How well do first-principles methods describe orthorhombic ZnSb (Pbca)?

Electron mass
- experiment: 0.15 m_e (300 K)
- calculated, r²SCAN+rVV10: 0.072 m_e
- calculated, DFT-r2SCAN: 0.16 m_e

Shear modulus
- experiment: 30.6 GPa (polycrystal, 295 K, from ultrasonic speeds and density)
- calculated, DFT (LDA): 34.9 GPa
- calculated, revPBE: 26.7 GPa
- calculated, B3LYP: 29.5 GPa
- calculated, HSEsol: 36.7 GPa
- calculated, rVV10: 26.8 GPa
- calculated, DFT-PBEsol: 31.7 GPa
- calculated, DFT-r2SCAN: 35.1 GPa
- calculated, r²SCAN+rVV10: 35.9 GPa
- calculated, HSE06+D3: 37 GPa
- calculated, revPBE+D3: 30.7 GPa
- calculated, DFT-PBE: 28.4 GPa
- calculated, PBE0: 34.9 GPa
- calculated, DFT-HSE06: 34 GPa
- calculated, RPBE: 26 GPa

Longitudinal speed of sound
- experiment: 3.912 km/s (300 K, Hill average of the ultrasonic elastic constants of Balazyuk et al.)
- experiment: 3.91 km/s (at room temperature, from ultrasonic elastic constants)
- calculated, MS2: 3.91 km/s
- calculated, rVV10: 3.68 km/s
- calculated, vdW-DF3-opt2: 3.77 km/s
- calculated, optB88-vdW: 3.73 km/s
- calculated, DFT-r2SCAN: 4.01 km/s
- calculated, BEEF-vdW: 3.57 km/s
- calculated, optB86b-vdW: 3.78 km/s
- calculated, DFT (LDA): 4 km/s
- calculated, BLYP: 3.43 km/s
- calculated, DFT-PBE: 3.72 km/s
- calculated, r²SCAN+rVV10: 4.06 km/s
- calculated, rev-vdW-DF2: 3.73 km/s
- calculated, AM05: 3.83 km/s
- calculated, DFT-PBEsol: 3.89 km/s